Computed values

compound & space group & case & functional & remark & result & measured \\
\hline
MnZrO3 & R-3 & - & DFT (PBE) & - & calculated E$_{gap}$ 2.1 eV & - \\
wurtzite ZnSe & #186 & - & DFT (PBEsol) & - & C$_{33}$ 124.5 GPa; C$_{44}$ 23.52 GPa; Voigt-Reuss-Hill Poisson ratio ν$_{VRH}$ 0.311; aggregate compressional wave velocity V$_{P}$ 4.378 km/s; transverse acoustic velocity v$_{T}$ in polycrystalline form 2.294 km/s; Θ$_{D}$ (elastic) 271.1 K & ZnSe (F-43m): Poisson's ratio 0.306 (polycrystal, ultrasonic pulse-echo overlap), longitudinal speed of sound 4.37 km/s, transverse speed of sound 2.46 km/s, Debye temperature 273 K \\
corundum-type In2O3 & R-3c & - & PET-MAD-S 1.6 (machine-learned potential) & - & average volume per atom 13 Å³ per atom & volume 12.61 Å³/atom (diffraction) \\
zinc-blende SiGe & #216 & - & WC & - & CBM effective mass 0.27 mₑ & - \\
In2BN3 & Cmc21 & - & PET-OMAD-S+D3(BJ) (machine-learned potential) & - & heat of formation -0.3 eV/atom & - \\
TiWO$_{5}$ & #107 & 6 GPa & PET-MAD-S 1.6+D3(BJ) (machine-learned potential) & - & average volume per atom 16 Å³ per atom & - \\
Sr$_{2}$BiTaO$_{6}$ & #38 & -2% isotropic strain within the (010) plane & DFT (PBEsol) & - & distance from Bi to its farthest first-shell neighbor 2.303 Å; strain perpendicular to the (010) plane 2.005 % & - \\
B2AlN3 & R3 & - & DFT (PBE) & without LO-TO splitting & ω$_{max}$(Γ) 1003 cm⁻¹ & - \\
LiCu$_{3}$Al$_{4}$O$_{8}$ & #5 & - & rigid-ion Morse (force field) & - & lowest zone-center optical phonon frequency (negative if imaginary) 67.06 cm⁻¹ & - \\
Pb$_{2}$SSe & #115 & - & DFT (LDA) & - & calculated E$_{gap}$ 0.2 eV & PbS0.5Se0.5 (alloy, Fm-3m): band gap 0.33 eV (300 K) \\
YIn$_{3}$Ga$_{2}$N$_{6}$ & #156 & - & DFT (PBEsol) & - & CBM effective mass 0.25 mₑ & - \\
cubic perovskite caesium cadmium fluoride & - & +3% biaxial strain in the (111) plane & DFT (PBE) & - & unit-cell edge length a 4.610 Å; density 5.137 g cm⁻³; nearest-neighbor distance averaged over all atoms 2.483 Å; minimum first-shell coordination distance d$_{min}$ of Cd 2.305 Å; distance from Cd to its farthest first-shell neighbor 2.305 Å; strain perpendicular to the (111) plane -2.760 % & unstrained CsCdF3 (Pm-3m): a = 4.47 Å; unstrained CsCdF3 (perovskite (cubic), Pm-3m): density 5.639 g/cm³ (298 K, X-ray) \\
GaAl$_{3}$N$_{4}$ & #6 & Pm ordered phase, 33% dissimilar pairs & DFT (PBEsol) & - & average volume per atom 11 Å³ per atom & - \\
SnGe$_{3}$O$_{8}$ & #3 & -1% [001] uniaxial strain & DFT (PBEsol) & - & CBM effective mass 0.20 mₑ & - \\
ZnAsS & Pnma & - & DFT (r2SCAN) & - & DOS within ~0.4 eV of E$_{F}$ 0.172 states/eV per atom & - \\
AlBN$_{2}$ & #187 & 4 GPa & PET-MAD-S 1.6+D3(BJ) (machine-learned potential) & - & average volume per atom 11 Å³ per atom & - \\